First-principles data

- CaBe2N2 (I4/mcm): hybrid DFT (HSE06) volume 10.5 Å^3/atom [observed: volume 10.64 Å³/atom (diffraction)]
- FeBe5 (F-43m): DFT (r2SCAN) volume 8.4 Å^3/atom
- Li3ZnAlS4 (P21): r²SCANh volume 18.5 Å^3/atom
- BiThTiTaO8 (I-4): hybrid DFT (HSE06) volume 13.1 Å^3/atom
- MoReAlGe3 (P4/nmm): DFT (PBE) volume 15.0 Å^3/atom
- NaSrRu4Ge4 (F222): DFT (r2SCAN) volume 20.1 Å^3/atom
- AuO2 (P2/m): DFT (r2SCAN) volume 12.9 Å^3/atom
- Li2MnO2 (Immm): DFT (PBE) volume 10.0 Å^3/atom [observed: Li2MnO2 (P-3m1): volume 9.38 Å³/atom (diffraction)]
- NaLi3Cl4 (I-42m): r²SCANh volume 22.4 Å^3/atom
- Cs2LiYF6 (Fm-3m): hybrid DFT (HSE06) volume 17.5 Å^3/atom
- BaZnSiS4 (I222): r²SCAN+rVV10 volume 24.7 Å^3/atom
- Li4Ni3CoO8 (C2/m): DFT (r2SCAN) volume 8.2 Å^3/atom
- RbBiCo2O6 (C2/m): r²SCAN+rVV10 volume 15.4 Å^3/atom
- UOF2 (Cmcm): r²SCAN+rVV10 volume 12.2 Å^3/atom
- MnFe2As3 (Cmc21): DFT (r2SCAN) volume 15.0 Å^3/atom
- MgCrMoO4 (Imma): r²SCAN+U volume 11.2 Å^3/atom